Calculated properties

monoclinic ZrMo₂O₈ (space group C2/c), ε_[100] = +2%, uniaxial | PBEsol | strain energy: 1.389 meV per atom | tension-positive uniaxial stress: 1.754 GPa
CaLaAsTe (space group R3m) | DD-RSH-CAM+SOC | calculated band-gap energy: 1.1 eV
Rb₂InBiBr₆ (space group R3) | r2SCAN | E_form: -1.4 eV atom⁻¹
Sc₂ZrN₂ (space group R-3m) | r2SCAN | E_form: -1.7 eV atom⁻¹
TaVPt₆ (space group Cmmm), +0.8% isotropic strain within the (001) plane | r2SCAN+D3(BJ) | net magnetization: 0.2 μB per atom
LiTlS (space group P3m1) | PBEsol | electron effective mass m*: 0.45 m0
YGa₆AlN₈ (space group P-42m) | PBEsol | hole effective mass (harmonic mean over directions): 2.114 m0 | VRH shear modulus G: 75.50 GPa | VRH Young's modulus: 198.0 GPa | stiffness matrix element C11: 241.5 GPa | stiffness matrix element C12: 141.1 GPa
CsRbKP (space group F-43m) | r2SCAN | electron effective mass m*: 0.20 m0
YHfNb₂Ge₂ (space group P4mm) | HSEsol | mean atomic volume: 19 Å3/atom
SnGe₃Si₂N₈ (space group R-3m) | MS0 | electron effective mass m*: 0.33 m0
BaCaAsF (space group P4/nmm) | r2SCAN | mean atomic volume: 27 Å3/atom
InGa₄PAs₄ (space group R3m), +0.75% isotropic strain within the (0001) plane | r2SCAN | mean atomic volume: 24 Å3/atom
MgZnO2 (space group Pmmn), at 12 GPa | HSE06 | calculated smallest direct gap: 5.250 eV; vs experiment: MgZnO2 (alloy, P63mc): band gap 4.5 eV (film)
ZrNiP (space group P-6m2) | PBEsol | calculated band-gap energy: 0.0 eV
Na₃LuI₆ (space group R3) | r2SCAN (remark: without LO-TO splitting) | maximum zone-center phonon frequency (no LO-TO splitting): 151 cm⁻¹
hcp Al (space group P63/mmc), +1.6% uniaxial strain along [0001] | MS2 | calculated band-gap energy: 0.0 eV; vs experiment: unstrained Al (phase not stated): band gap 0 eV (a metal, no gap)